r²SCAN run on BeSnF4 (P2_1/m, no. 11) finished: ε∞ = 2.52, lowest optical phonon frequency at Γ = 51 cm⁻¹, highest optical phonon frequency for q → 0 including the nonanalytic term = 921 cm⁻¹
r²SCAN run on rhombohedral calcium uranate finished: net spin moment = 0.00 μB/atom
r2SCAN+rVV10 run on Hg2NbS2 (Cmc2_1, no. 36) finished: net spin moment = 0.00 μB/atom
r²SCAN run on Li2PdGe (F-43m, no. 216) finished: r2SCAN electron-phonon resistivity at 300 K in the lowest-resistivity direction = 10.51 μΩ·cm, maximum-to-minimum directional resistivity ratio from the r²SCAN functional = 1, phonon-limited resistivity at 77 K from the Ziman formula (r2SCAN) = 1.80 μΩ·cm, r2SCAN phonon-limited TCR at 300 K = 0.37 % per K, electron momentum relaxation time at 300 K (Drude model) = 8.4 fs, intraband plasma energy at the r2SCAN level = 7.46 eV
GGA-PBEsol run on Li3NiSi (R3m) finished: ρ_calc = 2.85 g/cc, total DOS at the Fermi energy = 0.22 per eV per atom
rev-vdW-DF2 run on Na2ZrBr6 (P-31m) finished: ρ_calc = 3.80 g/cc
DD-r2SCANH with spin-orbit coupling run on NaPb2Br5 (I4/mcm, no. 140) finished: calculated bandgap = 3.79 eV
r²SCAN run on PtP2H2 (P2_1/c, no. 14) finished: ε∞ = 9.56
r²SCAN run on antimony oxychloride (P2_1/c, no. 14) finished: E_form = -1.29 eV atom⁻¹; vs observed: formation enthalpy -374 kJ/mol (298.15 K)
r2SCAN+rVV10 run on Re3B2 (P-3m1, no. 164) finished: net spin moment = 0.00 μB/atom
r2SCAN, averaged at 300 K run on CaMn2As2 (P-3m1, no. 164) finished: mean hole effective mass mh* = 0.46 m_e
GGA-PBEsol run on Ti3C2O (P6_3/mmc, no. 194) finished: logarithmic average phonon frequency ω_log = 37.1 meV, electron–phonon coupling constant times mean square phonon energy = 589 meV²
r²SCAN run on Ge3Se2Br2 (Cm, no. 8) finished: minimum direct band gap in r2SCAN (starting point of the model) = 1.00 eV
DD-r2SCANH with spin-orbit coupling run on β-GaSe (P63/mmc) finished: minimum direct energy gap less the fundamental gap with the dielectric-dependent hybrid DD-r²SCANH = 0.00 eV
GGA-PBE run on Pt2InAl (I4/mcm, no. 140) finished: E_form = -0.59 eV atom⁻¹
r²SCAN run on MgHgO2 (R-3m, no. 166) finished: highest hole effective mass in any crystal direction = 2.83 m_e, vertical energy spacing from the valence band edge to the next band below = 0.00 eV, minimum interband spacing to the next-higher band over near-edge electron states = 2.75 eV, minimum splitting between the top two valence bands near the VBM = 0.00 eV, average effective mass of the heavier carrier = 2.12 m_e, average effective mass m* of the heavier charge carrier relative to that of the lighter one = 4.40
isotropic Eliashberg theory in PBEsol run on Ti3MoC4 (R-3m, no. 166) finished: superconducting Tc within the isotropic approximation to Eliashberg theory = 6.7 K
r2SCAN+rVV10 run on YP12I3 (P-1, no. 2) finished: ρ_calc = 3.53 g/cc, energy relative to the most stable decomposition products = 33 meV per atom, cohesive energy = 3.58 eV atom⁻¹
r2SCAN+rVV10 run on Rb2SiSb2 (Ibam, no. 72) finished: E_form = -0.41 eV atom⁻¹
r²SCAN run on RaSrHg (I4mm, no. 107) finished: net spin moment = 0.00 μB/atom
r2SCAN+rVV10 run on Cs3Te4Cl2 (Cmmm), no spin finished: E_form = -1.23 eV atom⁻¹
r2SCAN+rVV10 run on CaHg2 (P6/mmm, no. 191) finished: V/N = 24.5 Å³ per atom
r2SCAN+rVV10 run on potassium tellurite (R3, no. 146) finished: V/N = 20.2 Å³ per atom; vs observed: K2TeO3 (P-3): volume 20.11 Å³/atom (diffraction)
HSE run on Be2SnAs2 (P-3m1, no. 164) finished: V/N = 18.1 Å³ per atom